Computed values

At the BLYP level, a neutral vacant tellurium site (next to 3 Cd and 1 Zn) in Cd3 S1 Te3 Zn1 (Amm2) (32-atom cell, from the pure elements) (remark: doubtful: it includes the strain energy of another functional's geometry) shows a defect formation enthalpy ΔH<sub>f</sub> of 1.05 eV.
At the HSE06 level, the (110) surface of Co7 Ga3 (C2/m) (7.6 Å film) shows a theoretical bandgap energy of 0.00 eV.
According to LDA, a neutral vacant zinc site in Al1 Ca4 Zn1 (P4/mmm) (24-atom cell) has an average DOS within approximately ±0.4 eV of the Fermi level of 0.851 states/eV per atom.
At the rVV10 level, Mo3 Se4 Te4 W1 (Cm) shows a directionally averaged hole effective mass (harmonic mean) of 1.101 m_0.
At the PBEsol level, Ag1 Al1 Y1 (P-62m) shows an average DOS within approximately ±0.2 eV of the Fermi level of 0.623 states/eV per atom.
According to PBEsol, In2SnBi2 (C2/m) (remark: doubtful) has an average DOS within approximately ±0.4 eV of the Fermi level of 0.457 states/eV per atom.
At the PET-OMat-S (machine-learned potential) level, a magnesium-for-sodium substitution in Cs1 H1 Na1 P1 (P3m1) (1 in 9) shows a substitutional energy of 0.17 eV.
At the r²SCAN level, Cd3Zn3Se5Te (Cm) shows a cell parameter a of 14.07 Å, a lattice constant b of 4.220 Å and a unit-cell edge length c of 11.93 Å.
At the HSE06 level, Mn2IrPtSn2 (P-4m2) shows an aggregate compressional wave velocity V<sub>P</sub> of 3.906 km s⁻¹, a transverse wave speed c<sub>T</sub> in a polycrystalline solid of 1.704 km s⁻¹ and a θ<sub>D</sub> from the mean sound velocity of 210.9 K.
According to PBEsol, Bi1 P1 Rh2 S2 (P2<sub>1</sub>) has a V/N of 17.1 Å^3/atom.
According to HSE12s, the (11-20) surface of Co2 Fe2 Ni1 (R3m) (6.2 Å film) has a net spin moment of 2.37 μB per atom.
According to r2SCAN+SOC, a neutral Ta-on-Mo antisite (next to 8 Mo) in Ta3Mo5 (Im-3m) (32-atom cell, Mo-rich) has a defect formation enthalpy ΔH<sub>f</sub> of 0.11 eV.
According to LDA (VWN), Hf3 Mo2 Pd1 (Cmmm) has an average DOS within approximately ±0.2 eV of the Fermi level of 1.006 states/eV per atom.
According to EAM (force field), FeCoPt (Imm2) has a wavenumber of the lowest-lying optical phonon at the Brillouin zone centre (negative if imaginary) of 107.9 cm-1.
According to SevenNet-0 (machine-learned potential), Li3 Ni2 O6 Sb1 (C2/m) has a V/N of 9.7 Å^3/atom. In experiments on it, the volume is 9.40 Å³/atom (298 K, diffraction).
According to HSE12, the (10-10) surface of Cs4 Cu1 Rb1 Sb2 (R-3m) (9.1 Å film) has a theoretical direct band gap of 0.390 eV.